Calculated properties

crystal & space group & system & experimental value & method & remark & result \\
\hline
Co2RuSi2 & R3m & - & - & r²SCAN & - & net magnetic moment μ 0.3 Bohr magnetons per atom \\
BaSnCl4 & P4/mmm & - & - & SCAN & - & harmonic mean of the directional hole effective masses 1.329 m_0 \\
Ca2AuCu4As3 & P-4m2 & biaxial ε∥ = -1.2%, (001) plane & - & HSE & - & density of electronic states g(E) within roughly 0.2 eV on either side of the Fermi level 0.201 states/eV per atom \\
CdBH5 & C2/c & -1% biaxial strain in the (001) plane & - & r²SCAN & - & calculated direct band gap 2.868 eV \\
Hf2Zr2Se7Te & Pm & ε_[100] = +0.75%, uniaxial & - & HSE06+D3 & - & lattice parameter a 6.589 Å; lattice parameter b 3.785 Å; lattice constant c 12.81 Å; mass per unit volume 6.343 g/cm³; mean nearest-neighbour distance 2.683 Å; shortest bond length from Hf to its first coordination sphere 2.643 Å \\
urea phase IV (CH4N2O) & - & external pressure of 0.5 GPa & - & r²SCAN+D3(BJ) & - & harmonic mean of the directional hole effective masses 3.809 m_0 \\
MnTiZr6 & P-6m2 & - & - & GGA-PBEsol & - & net magnetic moment μ 0.5 Bohr magnetons per atom \\
ZnAl4As4S & R3m & - & - & SevenNet-0 (machine-learned potential) & - & average volume per atom 23 Å^3/atom \\
Pb3CdS4 & P4/mmm & - & - & DFT-LDA & without LO-TO splitting & highest phonon wavenumber at q = 0 (without LO–TO splitting) 280 cm⁻¹ \\
MnRh3O8 & R-3m & - & - & DFT-LDA & doubtful: it includes the strain energy of another functional's geometry & ΔHf -1.1 eV atom⁻¹ \\
LaAuCdAs2 & P3m1 & - & - & PET-OMAD-S (machine-learned potential) & - & elastic constant C11 118.0 GPa; elastic constant C12 46.00 GPa; elastic constant C13 23.02 GPa; elastic constant C33 52.63 GPa; elastic constant C44 -4.13 GPa \\
B1 ZnTe & - & - & - & HSE & - & density of electronic states g(E) within roughly 0.2 eV on either side of the Fermi level 0.376 states/eV per atom; ⟨vF⟩ 6.521 10⁵ m/s \\
Ne & Fm-3m & - & Ne (Fm-3m): band gap 21.58 eV (at an unstated temperature, by optical transmission, on a film) & rVV10 & - & calculated band-gap energy 11.7 eV \\
CrMn2AuN & P4/mmm & - & - & r²SCAN & doubtful & polycrystalline shear modulus in the Voigt-Reuss-Hill approximation 85.19 GPa; E_VRH 213.6 GPa; elastic constant C11 251.4 GPa; elastic constant C12 86.65 GPa; elastic constant C13 92.92 GPa; elastic constant C33 251.5 GPa \\
Na4Y2ScInSe8 & C2/m & - & - & B1WC & - & calculated band-gap energy 1.4 eV \\
Ca2AuP & R3m & - & - & N12 & - & elastic constant C33 58.73 GPa; elastic constant C44 17.62 GPa; νH 0.294; polycrystalline longitudinal elastic wave velocity vl 3.627 km/s; shear sound speed (polycrystalline) 1.958 km/s; Debye temperature derived from elastic moduli 219.6 K \\
Mg3LuAl2N3O3 & C2/m & - & - & r²SCAN+D3(BJ) & doubtful & harmonic mean of the directional hole effective masses 0.475 m_0 \\
ZnGaAlSe3Te & P1 & - & - & HSE & - & calculated band-gap energy 2.5 eV \\
TaCr3Al2C2 & P3m1 & - & - & AM05 & - & average volume per atom 12 Å^3/atom \\
Ag2TaPO6 & C2/m & - & - & HSE & - & average Ta-site bond length (2 nearest neighbors) 1.844 Å \\
Ir3RuO8 & Immm & - & - & GGA-PBEsol & - & ΔHf -0.9 eV atom⁻¹ \\
Ru4NiAl5 & C2/m & ε_[010] = +1.5%, uniaxial & - & r²SCAN & - & density of electronic states g(E) within roughly 0.2 eV on either side of the Fermi level 0.435 states/eV per atom; E_strain 2.819 meV atom⁻¹; axial stress under uniaxial loading (tensile positive) 4.628 GPa \\
Li2HfBr6 & P-31m & - & - & rev-vdW-DF2 & - & electron effective mass 2.24 m_0 \\
FeAlSi2 & Cmcm & +3% uniaxial strain along [001] & - & GGA-PBEsol & - & average volume per atom 13 Å^3/atom \\